DFT results

| formula | space group | method | calculated smallest direct gap [eV] | calculated Eg^SOC [eV] | density ρ [g/cm3] | decomposition energy (negative if stable) [meV atom⁻¹] | experiment |
|---|---|---|---|---|---|---|---|
| Cd4ZnTe5 | I-4 | HSE06 hybrid DFT | 1.61 | 1.30 | 5.64 | 4 | Cd0.8Zn0.2Te (alloy, F-43m): optical gap = 1.57 eV (300 K, transmission cut-on energy, optical transmission); Cd4ZnTe5 (alloy, F-43m): band gap = 1.57 eV (300 K, optical transmission cut-on) |